Calculated properties

r²SCAN run on Na3Ga [P4/mmm, #123] finished: volume = 29 Å^3/atom
r²SCAN run on SrRh2SiGe [P4/nmm, #129] finished: E_f = -0.8 eV/atom
r²SCAN run on ScTi2FeO6 [R3, #146] finished: ρ_calc = 4.547 g/cm^3, average nearest-neighbor distance = 1.969 Å, lattice constant a = 5.167 Å, lattice parameter c = 13.87 Å, average Fe-site bond length (6 nearest neighbors) = 2.125 Å
LDA run on Ni2SnCuIn2 [P-6m2, #187] finished: volume = 16 Å^3/atom
PET-OMat-S (machine-learned potential) run on YRhC [P4_2/mmc, #131] (remark: without LO-TO splitting) finished: highest Γ-point phonon frequency = 773 cm-1
MACE-MPA-0 (machine-learned potential) run on Cs2FeSe2O6 [R-3m] (remark: without LO-TO splitting) finished: highest Γ-point phonon frequency = 741 cm-1
r²SCAN run on cubic antiperovskite Ca3GeO [Pm-3m], +2% biaxial strain in the (001) plane finished: volume = 22 Å^3/atom; vs expt.: unstrained Ca3GeO (Pm-3m): volume = 21.14 Å³/atom (diffraction)
HSE06+D3 run on C8H14O6Se2 [P-1, #2], with the lattice vectors of C8H14O6S2 finished: calculated smallest direct gap = 5.922 eV
GGA-PBEsol run on VRe2 [Fd-3m] finished: E_f = 0.2 eV/atom
HSE run on cubic pyrochlore Ca2Ta2O7, +2% equibiaxial strain in (001), other strain components zero finished: calculated band-gap energy = 3.7 eV
GGA-PBEsol run on BeZn5S5Se [P3m1, #156] finished: elastic constant C13 = 45.57 GPa, elastic constant C33 = 160.3 GPa, elastic constant C44 = 29.36 GPa, ν (Hill average) = 0.306, longitudinal wave velocity of the polycrystalline aggregate = 5.441 km/s, speed of sound (shear waves, polycrystal) = 2.877 km/s
HSE run on Ag2Co5Cu [Cmmm, #65] (remark: doubtful: it includes the strain energy of another functional's geometry) finished: E_f = 0.2 eV/atom